Simulation summary

## MnGa in P213, at 5 GPa
MACE-MPA-0 (machine-learned potential) results
remark: without LO-TO splitting
top zone-centre optical mode: 250 cm-1

## Sc3FeO in Pm-3m, -0.5% biaxial strain in the (111) plane
DFT-PBEsol results
remark: without LO-TO splitting
top zone-centre optical mode: 503 cm-1

## cubic mercury difluoride
DFT-PBEsol results
remark: without LO-TO splitting
top zone-centre optical mode: 231 cm-1

## Sn3Ge2Si in I-4m2
rev-vdW-DF2 results
remark: without LO-TO splitting
top zone-centre optical mode: 317 cm-1

## NaCuSe in Cmcm, at 4 GPa
r2SCAN+D3(BJ)-ATM results
remark: without LO-TO splitting
top zone-centre optical mode: 325 cm-1

## Zr2As in I4/mmm, +2% uniaxial strain along [001], other dimensions held
DFT-PBEsol results
remark: without LO-TO splitting
top zone-centre optical mode: 279 cm-1

## CaCdPH in P63mc
DFT-PBEsol results
remark: without LO-TO splitting
top zone-centre optical mode: 1333 cm-1

## CaZnGa3 in I-4m2
PET-OMat-S (machine-learned potential) results
remark: without LO-TO splitting
top zone-centre optical mode: 228 cm-1

## W3MoS4O4 in Pm, -3% uniaxial strain along [100], other dimensions held
r2SCAN+D3(BJ) results
remark: without LO-TO splitting
top zone-centre optical mode: 665 cm-1

## In2Al2As3Sb in R3m
PET-MAD-S 1.6 (machine-learned potential) results
remark: without LO-TO splitting
top zone-centre optical mode: 372 cm-1

## CaRh2TlSi in I4mm, at 5 GPa
DFT-PBEsol results
remark: without LO-TO splitting
top zone-centre optical mode: 403 cm-1

## MgY3O in Pmmm
SevenNet-l3i5 (machine-learned potential) results
remark: without LO-TO splitting
top zone-centre optical mode: 345 cm-1

## In2AlBAs4 in Amm2
DFT-PBEsol results
remark: without LO-TO splitting
top zone-centre optical mode: 527 cm-1

## Cd3Mg3S5Te in P3m1
DFT-PBEsol results
remark: without LO-TO splitting
top zone-centre optical mode: 374 cm-1

## zinc-blende ZnSe, +1.5% uniaxial strain along [001]
r2SCAN+D3(BJ)-ATM results
remark: without LO-TO splitting
top zone-centre optical mode: 208 cm-1
observed: unstrained ZnSe (zinc blende, F-43m): highest zone-centre phonon = 205 cm⁻¹ (powder, 300 K, Raman scattering)

## Mo2IrRh in I4/mmm
MACE-MPA-0 (machine-learned potential) results
remark: without LO-TO splitting
top zone-centre optical mode: 179 cm-1